Computed values

At the GGA-PBE level, the chromium iron cobalt silicide CrFeCoSi (space group F-43m, No. 216) (P = 20 GPa) shows a lattice parameter along the a axis of 5.505 Å, a volumetric mass density of 7.757 g cm⁻³, a mean distance to the closest neighbouring atom of 2.384 Å, a shortest center-to-vertex distance in the Si coordination polyhedron of 2.384 Å, a distance from Si to its farthest first-shell neighbor of 2.384 Å and a relative volume variation of -7.820 %. At the PBE+U level, Sr2NiB6O12 (space group R-3, No. 148) shows a lattice parameter along the a axis of 6.952 Å and a lattice parameter c of 16.57 Å. According to r²SCAN, the tantalum niobium nitride Ta5NbN6 (space group Cm, No. 8) (under biaxial strain of -0.5% in the (010) plane) has a lattice parameter along the a axis of 10.38 Å, a b-axis length of 5.837 Å, a lattice parameter c of 5.189 Å, a volumetric mass density of 13.20 g cm⁻³, a mean distance to the closest neighbouring atom of 2.077 Å and a shortest center-to-vertex distance in the Ta coordination polyhedron of 2.034 Å. According to GGA-PBE, VPt3BSi3 (space group P63/m, No. 176) has a lattice parameter along the a axis of 8.049 Å and a lattice parameter c of 4.011 Å. According to GGA-PBEsol, a sheet of W2MoS6 (+0.8% uniaxial strain in its plane, at right angles to a shortest lattice vector) has a lattice parameter along the a axis of 3.138 Å, a b-axis length of 16.46 Å, a mean distance to the closest neighbouring atom of 2.396 Å, a thickness d from the bottommost to the topmost atom of 3.128 Å, a shortest center-to-vertex distance in the S coordination polyhedron of 2.393 Å and a distance from S to its farthest first-shell neighbor of 2.407 Å. According to GGA-PBE, GeSi3 (space group Fmm2) (+1% biaxial strain in the (100) plane) has a lattice parameter along the a axis of 3.897 Å, a b-axis length of 9.628 Å, a lattice parameter c of 9.744 Å, a volumetric mass density of 2.850 g cm⁻³, a mean distance to the closest neighbouring atom of 2.393 Å and a shortest center-to-vertex distance in the Ge coordination polyhedron of 2.418 Å. According to GGA-PBE, Ti2PtPdSi4 (space group Pm) (-3.6% biaxial strain in the (100) plane) has a lattice parameter along the a axis of 5.916 Å, a b-axis length of 3.612 Å, a lattice parameter c of 5.859 Å, a volumetric mass density of 6.760 g cm⁻³, a mean distance to the closest neighbouring atom of 2.475 Å and a shortest center-to-vertex distance in the Ti coordination polyhedron of 2.512 Å. Experiment gives Ba2CrO4 (Pnma) a = 7.628, b = 5.914, c = 10.464 Å (powder diffraction, on the paper's own axes). At the PBE+U level, the barium chromium oxide Ba2CrO4 (space group Pnma, No. 62) shows a lattice parameter along the a axis of 7.676 Å, a b-axis length of 5.987 Å and a lattice parameter c of 10.69 Å. At the GGA-PBE level, HfZr2TiN4 (space group Imm2) (+0.75% biaxial strain in the (001) plane) shows a lattice parameter along the a axis of 3.152 Å, a b-axis length of 10.89 Å, a lattice parameter c of 5.388 Å, a volumetric mass density of 8.347 g cm⁻³, a mean distance to the closest neighbouring atom of 2.235 Å and a shortest center-to-vertex distance in the Ti coordination polyhedron of 2.222 Å. According to GGA-PBEsol, ordered PdNiGe0.5Si1.5 (space group Pm, No. 6) (under biaxial strain of +1.5% in the (001) plane) has a lattice parameter along the a axis of 5.489 Å, a b-axis length of 3.458 Å, a lattice parameter c of 5.789 Å, a volumetric mass density of 7.362 g cm⁻³, a mean distance to the closest neighbouring atom of 2.353 Å and a shortest center-to-vertex distance in the Ge coordination polyhedron of 2.337 Å. According to GGA-PBE, Sc3CoBC3 (space group Cm, No. 8) (uniaxially strained by +0.75% along [100]) has a lattice parameter along the a axis of 13.10 Å, a b-axis length of 3.395 Å, a lattice parameter c of 4.434 Å, a volumetric mass density of 4.303 g cm⁻³, a mean distance to the closest neighbouring atom of 1.882 Å and a shortest center-to-vertex distance in the Co coordination polyhedron of 2.090 Å. At the PBE+U level, Mn2TeSe2O8 (space group C2/c, No. 15) shows a lattice parameter along the a axis of 13.30 Å, a b-axis length of 5.496 Å, a lattice parameter c of 12.14 Å and a ∠(a, c) of the conventional cell of 99.20 degrees. According to r²SCAN, RuTiCN (space group P63mc, No. 186) (P = 6 GPa) has a lattice parameter along the a axis of 2.929 Å, a lattice parameter c of 11.04 Å, a volumetric mass density of 7.083 g cm⁻³, a mean distance to the closest neighbouring atom of 1.990 Å, a shortest center-to-vertex distance in the C coordination polyhedron of 2.023 Å and a distance from C to its farthest first-shell neighbor of 2.298 Å. According to GGA-PBE, the Fe-Ni compound Fe5Ni (space group R-3m, No. 166) has a lattice parameter along the a axis of 3.885 Å, a lattice parameter c of 18.98 Å, a volumetric mass density of 6.786 g cm⁻³, a mean distance to the closest neighbouring atom of 2.370 Å, a shortest center-to-vertex distance in the Ni coordination polyhedron of 2.381 Å and a distance from Ni to its farthest first-shell neighbor of 2.383 Å. According to GGA-PBE, BaSrCoNiO5 (space group Pmmm, No. 47) (P = 6 GPa) has a lattice parameter along the a axis of 3.715 Å, a b-axis length of 5.482 Å, a lattice parameter c of 5.511 Å, a volumetric mass density of 6.252 g cm⁻³, a mean distance to the closest neighbouring atom of 2.040 Å and a shortest center-to-vertex distance in the Ba coordination polyhedron of 2.727 Å. According to GGA-PBEsol, ordered Mg0.25Zn0.75S (space group P3m1, No. 156) has a lattice parameter along the a axis of 3.833 Å, a lattice parameter c of 12.60 Å, a volumetric mass density of 3.612 g cm⁻³, a mean distance to the closest neighbouring atom of 2.334 Å, a shortest center-to-vertex distance in the Mg coordination polyhedron of 2.389 Å and a distance from Mg to its farthest first-shell neighbor of 2.453 Å. According to GGA-PBEsol, ordered Sn0.5Si0.5O2 (space group Cmmm, No. 65) (under biaxial strain of -1% in the (001) plane) has a lattice parameter along the a axis of 6.213 Å, a b-axis length of 6.373 Å, a lattice parameter c of 2.977 Å, a volumetric mass density of 5.940 g cm⁻³, a mean distance to the closest neighbouring atom of 1.831 Å and a shortest center-to-vertex distance in the Si coordination polyhedron of 1.743 Å. At the GGA-PBEsol level, Na3Cl2Br (space group P-6m2, No. 187) (under biaxial strain of +1.5% in the (0001) plane) shows a lattice parameter along the a axis of 4.003 Å, a lattice parameter c of 10.44 Å, a volumetric mass density of 2.518 g cm⁻³, a mean distance to the closest neighbouring atom of 2.869 Å, a shortest center-to-vertex distance in the Cl coordination polyhedron of 2.844 Å and a distance from Cl to its farthest first-shell neighbor of 2.904 Å. At the GGA-PBEsol level, ordered Al0.5In0.5GaZnO4 (space group Pm, No. 6) (uniaxially strained by -1.5% along [100]) shows a lattice parameter along the a axis of 5.518 Å, a b-axis length of 3.235 Å, a lattice parameter c of 8.746 Å, a volumetric mass density of 5.864 g cm⁻³, a mean distance to the closest neighbouring atom of 1.934 Å and a shortest center-to-vertex distance in the O coordination polyhedron of 1.845 Å. At the GGA-PBEsol level, BaSr2Ti3O9 (space group P4/mmm) shows a lattice parameter along the a axis of 3.922 Å, a lattice parameter c of 11.76 Å, a volumetric mass density of 5.508 g cm⁻³, a mean distance to the closest neighbouring atom of 2.114 Å, a shortest center-to-vertex distance in the Ba coordination polyhedron of 2.773 Å and a distance from Ba to its farthest first-shell neighbor of 2.822 Å. According to GGA-PBE, the Co-Cu-Al compound CoCuAl2 (space group P4/mmm, No. 123) has a lattice parameter along the a axis of 2.887 Å, a lattice parameter c of 6.001 Å, a volumetric mass density of 5.859 g cm⁻³, a mean distance to the closest neighbouring atom of 2.505 Å, a shortest center-to-vertex distance in the Al coordination polyhedron of 2.475 Å and a distance from Al to its farthest first-shell neighbor of 3.203 Å. At the GGA-PBEsol level, Hf4CN3 (space group Cmmm, No. 65) (uniaxially strained by -1.5% along [010]) shows a lattice parameter along the a axis of 6.413 Å, a b-axis length of 8.903 Å, a lattice parameter c of 3.203 Å, a volumetric mass density of 13.95 g cm⁻³, a mean distance to the closest neighbouring atom of 2.223 Å and a shortest center-to-vertex distance in the N coordination polyhedron of 2.226 Å. According to GGA-PBE, the lead germanide PbGe5 (space group C2/m, No. 12) has a lattice parameter along the a axis of 15.83 Å, a b-axis length of 4.133 Å, a lattice parameter c of 10.19 Å, a volumetric mass density of 5.903 g cm⁻³, a mean distance to the closest neighbouring atom of 2.544 Å and a ∠(a, c) of the conventional cell of 105.7 degrees. At the PBE+U level, the indium cobalt fluoride InCoF4 (space group P21/c, No. 14) shows a lattice parameter along the a axis of 7.862 Å, a b-axis length of 5.660 Å, a lattice parameter c of 7.840 Å and a ∠(a, c) of the conventional cell of 100.6 degrees. According to GGA-PBEsol, Co3Ni2Cu3Al8 (space group Pmm2) (at 10 GPa) has a lattice parameter along the a axis of 2.818 Å, a b-axis length of 5.667 Å, a lattice parameter c of 11.35 Å, a volumetric mass density of 6.417 g cm⁻³, a mean distance to the closest neighbouring atom of 2.426 Å and a shortest center-to-vertex distance in the Ni coordination polyhedron of 2.415 Å. At the GGA-PBE level, the strontium niobium tin oxide Sr2NbSnO6 (space group P4/mmm, No. 123) shows a lattice parameter along the a axis of 4.105 Å, a lattice parameter c of 8.273 Å, a volumetric mass density of 5.752 g cm⁻³ and a mean distance to the closest neighbouring atom of 2.207 Å. According to GGA-PBEsol, Ni6Ge2P (space group P-62m, No. 189) (under biaxial strain of +2% in the (0001) plane) has a lattice parameter along the a axis of 6.222 Å, a lattice parameter c of 3.059 Å, a volumetric mass density of 8.556 g cm⁻³, a mean distance to the closest neighbouring atom of 2.296 Å, a shortest center-to-vertex distance in the P coordination polyhedron of 2.213 Å and a distance from P to its farthest first-shell neighbor of 2.371 Å. According to PBE+D3(BJ), WPBr (space group P-6m2, No. 187) (P = 1 GPa) has a lattice parameter along the a axis of 3.154 Å, a lattice parameter c of 12.22 Å, a volumetric mass density of 9.299 g cm⁻³, a mean distance to the closest neighbouring atom of 2.542 Å and a mean bond length between the Br site and its 3 nearest neighbours of 2.642 Å. According to PBE+D3(BJ), YVN2Br2 (space group R3m, No. 160) (P = 1.5 GPa) has a lattice parameter along the a axis of 3.599 Å, a lattice parameter c of 27.87 Å, a volumetric mass density of 5.221 g cm⁻³, a mean distance to the closest neighbouring atom of 2.242 Å, a shortest center-to-vertex distance in the Y coordination polyhedron of 2.204 Å and a distance from Y to its farthest first-shell neighbor of 2.338 Å. In the lab, YNbO4 (β-fergusonite, C2/c) at ambient pressure shows a density of 5.57 g/cm³ (calculated from cell). At the GGA-PBE level, yttrium niobate (YNbO4) (space group Cmmm, No. 65) (P = 5 GPa) shows a lattice parameter along the a axis of 6.887 Å, a b-axis length of 7.074 Å, a lattice parameter c of 3.223 Å, a volumetric mass density of 5.198 g cm⁻³, a mean distance to the closest neighbouring atom of 2.020 Å and a shortest center-to-vertex distance in the Y coordination polyhedron of 2.206 Å. According to GGA-PBE, ordered Zr0.4Ti0.6N (space group C2/m, No. 12) (uniaxially strained by +1.2% along [001]) has a lattice parameter along the a axis of 10.34 Å, a b-axis length of 3.105 Å, a lattice parameter c of 7.721 Å, a volumetric mass density of 6.111 g cm⁻³, a mean distance to the closest neighbouring atom of 2.133 Å and a shortest center-to-vertex distance in the Zr coordination polyhedron of 2.203 Å. According to GGA-PBE, ordered Mg0.5Zn0.5O (space group R3m, No. 160) (under biaxial strain of +1% in the (0001) plane) has a lattice parameter along the a axis of 3.303 Å, a lattice parameter c of 15.80 Å, a volumetric mass density of 4.060 g cm⁻³, a mean distance to the closest neighbouring atom of 1.998 Å, a shortest center-to-vertex distance in the Zn coordination polyhedron of 2.004 Å and a distance from Zn to its farthest first-shell neighbor of 2.022 Å.